At the MS0 level, the (010) surface of Cs2SrZn2Se4 (No. 12) (film thickness 6.3 Å) shows an ionization energy of 3.6 eV.
At the DFT-PBEsol level, Cd3ZnS3Te (No. 6) shows a formation energy per atom of -0.6 eV per atom.
According to r2SCAN+rVV10, a sheet of HfSbS4 (C2/m) (2 layers) has a calculated band gap of 0.0 eV.
According to SCAN+rVV10, Ni_Pt in MgPtIn4 (No. 140) (site fraction 1/4) has an electronic density of states near the Fermi level (within about 0.4 eV) of 0.369 states/eV per atom.
According to HISS, the (010) surface of TaCo (No. 63) (film thickness 4.1 Å) has a vacuum work function of 3.7 eV.
At the SCAN+rVV10 level, the (11-20) surface of V6Mo (No. 148) (film thickness 11.1 Å) (remark: doubtful: it includes the strain energy of another functional's geometry) shows a surface energy per unit area of 3.3 J m-2.
According to DFT-HSE06, Co_In in w-indium nitride (site fraction 1/18) has a calculated max. energy gap near EF of 0.747 eV, a calculated E_gap (HOMO-LUMO) of 0.747 eV, a total spin moment per cell of 4 μ_B and a maximum spin magnetic moment on a single atom of 2.942 μ_B. Experimentally, undoped InN (P63mc) has a band gap of 0.7 eV (photoluminescence).
According to DFT-HSE06, SrCa3Sc2Ag8Ge6 (Fmm2) (remark: doubtful: it includes the strain energy of another functional's geometry) has an E_mix (ref. Ca2ScAg4Ge3 and Sr2ScAg4Ge3, both P-4m2) of 2.153 meV atom⁻¹.
At the PET-OMat-S (machine-learned potential) level, AlS (aluminum monosulfide) (No. 225) shows a polycrystalline shear modulus in the Voigt-Reuss-Hill approximation of 18.46 GPa, a VRH-averaged elastic modulus E of 51.79 GPa, an elastic tensor component C11 of 146.6 GPa, an elastic tensor component C12 of 60.21 GPa, an elastic tensor component C44 of 9.57 GPa and an isotropic Poisson ratio (VRH) of 0.403.
According to HSE12+SOC, Te_S in Cd2Hg2SSe3 (No. 156) (site fraction 1/4) has a calculated max. energy gap near EF of 0.807 eV and a calculated E_gap (HOMO-LUMO) of 0.807 eV.
According to DFT-PBEsol, Zn2ZrTiSn2O10 (No. 8) has a conduction-band effective mass of 0.65 m_0.
According to DFT (LDA), the (110) surface of MgZrZn2 (No. 123) (film thickness 6.5 Å) (remark: doubtful: it includes the strain energy of another functional's geometry) has a surface energy per unit area of 1.6 J m-2.
According to vdW-DF-cx, the (110) surface of MoReS2Te2 (No. 44) (film thickness 5.0 Å) (remark: doubtful: it includes the strain energy of another functional's geometry) has a surface energy per unit area of 0.8 J m-2.
According to DFT-PBEsol, V_Sc^{0} (site 7 of 7) in Sc14HfTi (No. 38) (32 atoms/cell) has an electronic density of states near the Fermi level (within about 0.4 eV) of 1.631 states/eV per atom.
According to r2SCAN+SOC, the (010) surface of SrPtZn (Pnma) (6.7 Å film) has an electronic density of states near the Fermi level (within about 0.2 eV) of 0.353 states/eV per atom.
At the DFT-r2SCAN level, the (110) surface of V3P (I-4) (13.1 Å film) shows a mean nearest-neighbour (NN) spacing of 2.370 Å, a film thickness measured between the outermost atomic centers of 11.49 Å and a minimum interatomic distance of 2.333 Å.